Simulation summary

GFN1-xTB (tight binding) run on WMoSSe3 [Pmn21, orthorhombic], P substitutional on Se (site 2 of 3), 8.33% P finished: calculated widest gap in the density of states around EF = 0.649 eV, calculated highest occupied to lowest unoccupied eigenvalue gap = 0.000 eV
DFT (LDA) run on Ge5Si9 [R3m, rhombohedral], Bi substitutional on Ge (site 5 of 5), 1 in 15 finished: calculated widest gap in the density of states around EF = 0.380 eV, calculated highest occupied to lowest unoccupied eigenvalue gap = 0.000 eV
DFT-HSE06 run on Al2PAs [P-4m2, tetragonal], Ti substitutional on Al (next to 4 P), 1 in 16 (remark: doubtful) finished: calculated widest gap in the density of states around EF = 1.622 eV
DFT-PBE run on m-hafnium(IV) oxide, Y substitutional on Hf, 12.5% Y finished: calculated widest gap in the density of states around EF = 4.231 eV, calculated highest occupied to lowest unoccupied eigenvalue gap = 0.000 eV; vs observed: undoped HfO2 (monoclinic, P21/c): band gap = 5.7 eV
PBE+D3(BJ) run on CdZnSSe [P3m1, trigonal], neutral Cd on the S site, 36-atom cell finished: calculated widest gap in the density of states around EF = 0.950 eV, calculated highest occupied to lowest unoccupied eigenvalue gap = 0.000 eV; vs observed: Cd0.5Zn0.5S0.5Se0.5 (wurtzite, P63mc): band gap = 2.45 eV (film, 300 K, optical transmission)
PBE+D3(BJ) run on B2PN [P-4m2], C substituting for N, 1 in 8 finished: calculated widest gap in the density of states around EF = 0.624 eV, calculated highest occupied to lowest unoccupied eigenvalue gap = 0.000 eV
DFT-PBE run on rutile MnF2 [P42/mnm], Cr substituting for Mn, 1 in 8 finished: calculated widest gap in the density of states around EF = 0.751 eV, calculated highest occupied to lowest unoccupied eigenvalue gap = 0.751 eV; vs observed: undoped MnF2 (rutile, P42/mnm): band gap = 9.0 eV
PBE0 run on CoSbS [P213] finished: calculated widest gap in the density of states around EF = 2.330 eV, calculated highest occupied to lowest unoccupied eigenvalue gap = 2.330 eV; vs observed: CoSbS (Pbca): band gap = 0.62 eV (single crystal, 10 K, absorption edge in optical conductivity)
HSE06@PBE run on Mg2SSe [P-4m2, tetragonal], Te substitutional on Se, 1 in 8 finished: calculated widest gap in the density of states around EF = 3.354 eV, calculated highest occupied to lowest unoccupied eigenvalue gap = 3.354 eV
DFT-r2SCAN run on InGa3Al2N6 [Pm, monoclinic], neutral vacant N site (site 4 of 6), 24-atom cell (remark: doubtful: the moment doesn't fit the electron count, so bands are partly filled on this k-mesh) finished: calculated widest gap in the density of states around EF = 1.334 eV, calculated highest occupied to lowest unoccupied eigenvalue gap = 0.000 eV
HSE06@PBE run on Cd2ZnS2Se [I-4m2, tetragonal], neutral vacant Cd site, 30-atom cell finished: calculated widest gap in the density of states around EF = 1.878 eV, calculated highest occupied to lowest unoccupied eigenvalue gap = 1.878 eV
DFT-HSE06 run on InGaAl4N6 [P3m1, trigonal] finished: calculated widest gap in the density of states around EF = 2.403 eV, calculated highest occupied to lowest unoccupied eigenvalue gap = 2.403 eV
DFT-PBEsol run on Ba3ZrTi2O9 [Amm2] finished: calculated widest gap in the density of states around EF = 2.650 eV, calculated highest occupied to lowest unoccupied eigenvalue gap = 2.650 eV
optB88-vdW run on WMoSe4 [P-6m2] finished: calculated widest gap in the density of states around EF = 0.903 eV, calculated highest occupied to lowest unoccupied eigenvalue gap = 0.903 eV; vs observed: Mo0.5W0.5Se2 (monolayer, P63/mmc): optical gap = 1.65 eV (monolayer, 12 K, photoluminescence)
DFT-PBE run on SnGe2SeTe2 [P3m1], neutral Ge vacancy (3-fold site), 24-atom cell finished: calculated widest gap in the density of states around EF = 0.580 eV, calculated highest occupied to lowest unoccupied eigenvalue gap = 0.000 eV
DFT-HSE06 run on InGaSe2 [P-6m2, hexagonal], Pb substitutional on In, 1 in 8 finished: calculated widest gap in the density of states around EF = 0.225 eV, calculated highest occupied to lowest unoccupied eigenvalue gap = 0.000 eV
HSE06@PBE run on GeC7 [P-43m, cubic] finished: calculated widest gap in the density of states around EF = 3.510 eV, calculated highest occupied to lowest unoccupied eigenvalue gap = 3.510 eV
vdW-DF-C09 run on LaScBiAlO6 [R3, rhombohedral], Sn substitutional on Al, 1 in 4 finished: calculated widest gap in the density of states around EF = 2.402 eV, calculated highest occupied to lowest unoccupied eigenvalue gap = 0.000 eV
DFT-PBEsol run on ScInAlN3 [P3m1], neutral Al-on-In antisite, 24-atom cell finished: calculated widest gap in the density of states around EF = 1.530 eV, calculated highest occupied to lowest unoccupied eigenvalue gap = 1.530 eV
AM05 run on Ge5Si7 [R3], Sb substituting for Ge (site 5 of 5), 1 in 10 finished: calculated widest gap in the density of states around EF = 0.269 eV, calculated highest occupied to lowest unoccupied eigenvalue gap = 0.000 eV
HSE06@PBE run on α-gallium mononitride finished: calculated widest gap in the density of states around EF = 2.925 eV, calculated highest occupied to lowest unoccupied eigenvalue gap = 2.925 eV; vs observed: band gap = 3.39 eV (2H, direct)
LDA (VWN) run on InBiPBr, two-dimensional crystal, under +2% of biaxial strain in its plane finished: calculated widest gap in the density of states around EF = 0.268 eV, calculated highest occupied to lowest unoccupied eigenvalue gap = 0.045 eV
DFT-HSE06 run on willemite-II Si3N4 [I-43d], neutral N vacancy, 28-atom cell finished: calculated widest gap in the density of states around EF = 2.417 eV, calculated highest occupied to lowest unoccupied eigenvalue gap = 0.000 eV, total spin moment ms of the cell = 1 μ_B, maximum site-projected spin moment = 0.097 μ_B; vs observed: undoped Si3N4 (amorphous): band gap = 5.0 eV (298 K)
RPBE+D3 run on Al3PAs2 [Imm2, orthorhombic], Ge substitutional on P, 1 in 5 finished: calculated widest gap in the density of states around EF = 1.203 eV, calculated highest occupied to lowest unoccupied eigenvalue gap = 0.000 eV
HSE06@PBE run on monoclinic lithium metaborate finished: calculated widest gap in the density of states around EF = 7.536 eV, calculated highest occupied to lowest unoccupied eigenvalue gap = 7.536 eV; vs observed: optical gap = 7.56 eV (vacuum-UV transmission cutoff)
HSEsol run on Al3InGa2N6 [P1, triclinic] finished: calculated widest gap in the density of states around EF = 3.410 eV, calculated highest occupied to lowest unoccupied eigenvalue gap = 3.410 eV
DFT-PBEsol run on Sn2S3Se [Ima2, orthorhombic], neutral H at an interstitial site, 24-atom cell finished: calculated widest gap in the density of states around EF = 0.542 eV, calculated highest occupied to lowest unoccupied eigenvalue gap = 0.000 eV
DFT-PBEsol run on low cristobalite (silicon(IV) oxide), Sb substitutional on Si, 1 in 8 finished: calculated widest gap in the density of states around EF = 3.223 eV, calculated highest occupied to lowest unoccupied eigenvalue gap = 0.585 eV; vs observed: undoped SiO2 (hexagonal, P3121): band gap = 8.9 eV (direct)
DFT-PBE run on PbAl2S4 [Cccm, orthorhombic] finished: calculated widest gap in the density of states around EF = 2.691 eV, calculated highest occupied to lowest unoccupied eigenvalue gap = 2.691 eV
HSE06@PBE run on MgZn2O3 [Cmc21, orthorhombic], neutral vacant O site (site 3 of 3), 24-atom cell finished: calculated widest gap in the density of states around EF = 2.353 eV, calculated highest occupied to lowest unoccupied eigenvalue gap = 2.353 eV; vs observed: MgZn2O3 (alloy, P63mc): band gap = 3.99 eV (film, optical transmission)
HSE06@PBE run on LiHS (lithium bisulfide) [Pmc21, orthorhombic], neutral vacant S site (site 2 of 2), 24-atom cell finished: calculated widest gap in the density of states around EF = 4.709 eV, calculated highest occupied to lowest unoccupied eigenvalue gap = 4.709 eV
HSEsol run on wurtzite zinc monoxide, Mg substitutional on Zn, 12.5% Mg finished: calculated widest gap in the density of states around EF = 2.591 eV, calculated highest occupied to lowest unoccupied eigenvalue gap = 2.591 eV; vs observed: undoped ZnO (wurtzite, P63mc): band gap = 3.2 eV